Formula  Symmetry  Case  Method  Result  measured
Gd4AgCoO8  Cmmm  -  PBE+U  lattice constant a 5.513 Å; lattice constant b 12.38 Å; lattice constant c 5.588 Å  -
Hf6CN3  Pm  +1.5% biaxial strain in the (100) plane  r2SCAN  lattice constant a 5.546 Å; lattice constant b 3.270 Å; lattice constant c 8.119 Å; density 13.06 g/cm³; mean distance to the nearest neighbour 2.259 Å; shortest distance from Hf to its first shell of neighbours 2.252 Å  -
trigonal ordered HfS1.5Se0.5  P3m1  -  PBE+D3(BJ)  lattice constant a 3.636 Å; lattice constant c 11.80 Å; density 6.539 g/cm³; mean distance to the nearest neighbour 2.563 Å; shortest distance from Hf to its first shell of neighbours 2.532 Å; longest distance from Hf to its first shell of neighbours 2.668 Å  -
hexagonal W2MoReS8  P-6m2  -  PBE+D3(BJ)  lattice constant a 3.152 Å; lattice constant c 24.05 Å; density 7.272 g/cm³; mean distance to the nearest neighbour 2.402 Å  -
GeSb2S4  -  atomically thin sheet  PBEsol  lattice constant a 3.806 Å; mean distance to the nearest neighbour 2.634 Å; height between the outermost atoms 9.820 Å; shortest distance from Sb to its first shell of neighbours 2.638 Å; longest distance from Sb to its first shell of neighbours 2.860 Å  -
monoclinic ZrTiPt2Si4  Pm  (010) plane strained biaxially by +0.75%  PBE  lattice constant a 5.296 Å; lattice constant b 4.020 Å; lattice constant c 5.790 Å; density 8.643 g/cm³; mean distance to the nearest neighbour 2.572 Å; shortest distance from Pt to its first shell of neighbours 2.520 Å  -
monoclinic ordered Ge0.25Si0.75O2  C2/m  -  r2SCAN  lattice constant a 8.467 Å; lattice constant b 5.454 Å; lattice constant c 4.245 Å; density 4.827 g/cm³; mean distance to the nearest neighbour 1.774 Å; β of the conventional cell 90.45 °  -
CuBiSbCl  P3m1  -  PBE+D3(BJ)  lattice constant a 4.022 Å; lattice constant c 8.398 Å; density 6.066 g/cm³; mean distance to the nearest neighbour 2.561 Å; shortest distance from Cl to its first shell of neighbours 2.399 Å; longest distance from Cl to its first shell of neighbours 2.399 Å  -
marcasite-type RuP2  Pnnm  at 8 gigapascals  PBEsol  lattice constant a 5.065 Å; lattice constant b 5.819 Å; lattice constant c 2.817 Å; density 6.520 g/cm³; mean distance to the nearest neighbour 2.247 Å; shortest distance from Ru to its first shell of neighbours 2.311 Å  RuP2 (Pnnm): a = 5.117, b = 5.891, c = 2.871 Å (diffraction, on the paper's own axes); RuP2 (Pnnm) at ambient pressure: density 6.261 g/cm³ (x-ray)
monoclinic Sc3NiSi3  C2/m  -  PBEsol  lattice constant a 9.729 Å; lattice constant b 3.945 Å; lattice constant c 12.69 Å; density 4.036 g/cm³; mean distance to the nearest neighbour 2.499 Å; β of the conventional cell 110.2 °  -
cubic Zr4CN3  Pm-3m  -  PBEsol  lattice constant a 4.584 Å; density 7.224 g/cm³; mean distance to the nearest neighbour 2.292 Å; shortest distance from N to its first shell of neighbours 2.292 Å; longest distance from N to its first shell of neighbours 2.292 Å  -
HfZrSe2Te2  -  atomically thin sheet  PBE  lattice constant a 3.877 Å; lattice constant b 6.711 Å; mean distance to the nearest neighbour 2.755 Å; height between the outermost atoms 3.365 Å  -